CuRuO3 [#204]; r²SCAN+U; crystal density 7.00 g/cc; ΔE vs. competing phases 89 meV/atom; electronic density of states at the Fermi level N(EF) 0.26 per eV per atom
spinel V3O4, (100) facet; r²SCAN; surface energy σ 1.48 J m⁻²
RbAgSnBi2 [#119]; r²SCAN; average volume per atom 34.0 A^3/atom
FeNi2Bi [#225]; r²SCAN+rVV10; E_form 0.28 eV atom⁻¹
In2Ge3O2 [P-421m]; r²SCAN; E_form -0.86 eV atom⁻¹
LiInSe2 [#166]; G0W0 from r²SCAN, before the exciton; calculated G₀W₀ quasiparticle gap (excitonic effects neglected) 1.99 eV
ZnS [P6422]; r²SCAN; average volume per atom 17.8 A^3/atom; vs expt.: ZnS (8-layer polytype, P63mc): volume = 19.71 Å³/atom (diffraction)
In5C3 [Pma2]; r²SCAN; crystal density 6.25 g/cc; cohesive energy Ec 4.34 eV atom⁻¹; electronic density of states at the Fermi level N(EF) 0.28 per eV per atom
Ba5GeN2 [Pm], no spin; r²SCAN; average volume per atom 35.1 A^3/atom
Tl6Ba6Hf4IrTa7O36 [#164]; r²SCAN; magnetic moment per atom 0.00 μ_B/atom
Ga3Se4 [#215]; r²SCAN+rVV10; average volume per atom 25.3 A^3/atom
CaLaMnNbO6 [#4]; r²SCAN+U; shear modulus of elasticity 65 GPa; Young's modulus of elasticity 170 GPa
Zn3NiS5 [P-6m2]; r²SCAN+rVV10; maximum local magnetic moment 0.33 μB; μ_0M_s 0.00 T; magnitude of the spin polarization at the Fermi level 0.00 %; E(lowest non-FM order) − E(FM) -4 meV per magnetic atom
Mn2GeAs [P-6m2]; r²SCAN; maximum local magnetic moment 3.49 μB; μ_0M_s 1.16 T; magnitude of the spin polarization at the Fermi level 3 %; E(lowest non-FM order) − E(FM) 6 meV per magnetic atom
Fe3Ir4Si [#166]; r²SCAN; magnetic moment per atom 0.00 μ_B/atom
Gd2Mg2O5 [#164]; PET-OMat, harmonic, on a structure that the potential relaxed and DFT didn't; lowest zone-center optical phonon frequency (MLIP, imaginary shown as negative) 14 cm⁻¹; ω_max(Γ) (MLIP, no LO-TO splitting) 667 cm⁻¹; minimum phonon frequency over cell-doubling q-points with a machine-learned interatomic potential (negative values denote imaginary frequencies) 7 cm⁻¹; MLIP minimum phonon frequency ω_min (negative if imaginary, otherwise 0) 0 cm⁻¹; highest phonon frequency from a machine-learned interatomic potential 667 cm⁻¹; first moment of the normalised phonon DOS from a machine-learned potential 315 cm⁻¹
Sn5Te4 [#166]; r²SCAN+rVV10; calculated energy gap 0.00 eV
MnF2 [#60]; r²SCAN+U+rVV10; crystal density 4.04 g/cc; vs expt.: density = 3.99 g/cm³ (orthorhombic high-pressure phase (II), X-ray density, X-ray diffraction)
Ti4CrMnInAl [#123]; r²SCAN; average volume per atom 15.5 A^3/atom
ScTaO3(SO4) [#15]; r²SCAN+rVV10; magnetic moment per atom 0.00 μ_B/atom
Zr3Ti2Mn3 [#5], nonmagnetic calculation; r²SCAN; average volume per atom 16.4 A^3/atom
Sc6Ni8Rh8Si7 [Fm-3m]; r²SCAN; crystal density 7.38 g/cc; ΔE vs. competing phases 0 meV/atom; cohesive energy Ec 5.65 eV atom⁻¹; electronic density of states at the Fermi level N(EF) 0.57 per eV per atom
Nb4P3N [#194]; r²SCAN+rVV10; magnetic moment per atom 0.00 μ_B/atom
BN2 [#205]; HSE06; calculated energy gap 0.00 eV